First-principles data

| crystal | symmetry | system | functional | remark | result | measured |
|---|---|---|---|---|---|---|
| cubic Co1 Gd4 Mg1 | F-43m, No. 216 | - | PBE+U | - | largest spin moment on one atom 7.080 μB | - |
| hexagonal S4 W1 Zr1 | P-6m2, No. 187 | - | PBE+D3(BJ) | - | volume 19.3 Å³/atom | - |
| tetragonal Cd1 Hg1 S1 Te1 | P-4m2, No. 115 | - | GGA-PBE | - | formation energy -0.33 eV/atom | - |
| cubic C4 V1 Zr3 | Pm-3m, No. 221 | (110) in-plane biaxial strain of -2% | r²SCAN | - | calculated band gap 0.00 eV | - |
| monoclinic Ta2 Ti1 W3 | P2/m, No. 10 | (100) in-plane biaxial strain of +2.4% | PET-MAD-S 1.6 (machine-learned potential) | - | volume 17.1 Å³/atom | - |
| tetragonal In1 Mg1 | P4/mmm, No. 123 | (110) in-plane biaxial strain of +1% | PET-OMat-S (machine-learned potential) | doubtful: it relaxed to a cell whose proportions differ from the given one's by over 8% | volume 23.7 Å³/atom | unstrained In1 Mg1 (P4/mmm): volume = 23.03 Å³/atom (diffraction) |
| SnSi5 | P-3m1 | - | GFN1-xTB (tight binding) | without LO-TO splitting | highest zone-center phonon frequency 469 cm-1 | - |
| Pb2NbTiO6 | P4/mmm | - | GGA-PBEsol | doubtful: the k-mesh, or the interpolation on it, may be too coarse | density of states within about 0.2 eV of the Fermi level 0.230 states/eV per atom | - |
| hexagonal N5 Nb3 Ta2 | P-6m2, No. 187 | - | GGA-PBE | without LO-TO splitting | highest zone-center phonon frequency 599 cm-1 | - |
| rhombohedral In | R-3m, No. 166 | - | GGA-PBE | - | density of states within about 0.4 eV of the Fermi level 0.464 states/eV per atom; highest zone-centre vibration of the computed cell 122.9 cm⁻¹ | - |
| rhombohedral C5 Si4 Ti1 | R3m, No. 160 | +2% biaxial strain in (0001), no Poisson relaxation | GGA-PBE | - | hole mass (harmonic mean over directions) 0.804 m_e | - |
| tetragonal perovskite SrRuO3 | I4/mcm, No. 140 | +2.4% strain along [100], no Poisson relaxation | SevenNet-0 (machine-learned potential) | - | energy relative to the unstrained cell 4.400 meV/atom; uniaxial stress, positive in tension 4.605 GPa | - |
| B2 MnPd | - | - | GGA-PBEsol | not the ground state | density 9.267 g/cm³; mean distance to the nearest neighbour 2.658 Å; lattice constant a 3.069 Å; mean distance from the Pd site to its 8 nearest neighbours 2.658 Å | a = 3.15 Å (diffraction) |
| monoclinic Al4 Cu3 Ni1 Ti4 | Pm, No. 6 | - | PET-OMat-S (machine-learned potential) | without LO-TO splitting | highest zone-center phonon frequency 503 cm-1 | - |
| B1 TaC | - | - | WC | - | density of states within about 0.2 eV of the Fermi level 0.312 states/eV per atom; mean Fermi velocity 9.554 10⁵ m/s | - |
| rhombohedral As1 Ga6 N5 | R32, No. 155 | - | rVV10 | - | lowest optical phonon at the zone centre (negative if imaginary) -120.2 cm⁻¹ | - |
| ScAlN2 | P-6m2 | - | GW (G0W0@PBE) | - | calculated smallest direct gap 2.843 eV | - |
| hexagonal Ca1 Mg14 Nb1 | P-6m2, No. 187 | +1.6% biaxial strain in (0001), no Poisson relaxation | r2SCAN+D3(BJ) | - | calculated band gap 0.00 eV | - |
| cubic Al1 In3 | Pm-3m, No. 221 | - | GGA-PBEsol | doubtful | density of states within about 0.2 eV of the Fermi level 0.512 states/eV per atom; mean Fermi velocity 11.76 10⁵ m/s | - |
| tetragonal Ag1 Br4 Cu1 Rb1 | P4/nmm, No. 129 | - | r2SCAN+D3(BJ) | doubtful: it includes the strain energy of another functional's geometry | formation energy -0.85 eV/atom | - |
| baddeleyite TiO2 | - | - | GGA-PBEsol | - | lattice constant a 4.784 Å; lattice constant b 4.866 Å; lattice constant c 5.005 Å; density 4.624 g/cm³; mean distance to the nearest neighbour 1.914 Å; β of the conventional cell 100.0 ° | density = 4.72 g/cm³ (akaogiite) |
| orthorhombic La1 Zn2 | Imma, No. 74 | (001) in-plane biaxial strain of +0.8% | GGA-PBEsol | - | density of states within about 0.2 eV of the Fermi level 0.786 states/eV per atom; energy relative to the unstrained cell 0.600 meV/atom; mean in-plane stress, positive in tension 0.679 GPa | - |
| trigonal Mo4 N6 Ti1 Zr1 | P3m1, No. 156 | - | MACE-MPA-0 (machine-learned potential) | without LO-TO splitting | highest zone-center phonon frequency 574 cm-1 | - |
| tetragonal BiOCl | - | - | RPBE+D3 | - | bulk modulus 48 GPa | BiOCl (P4/nmm): bulk modulus = 54 GPa (nanostructure, high-pressure X-ray diffraction) |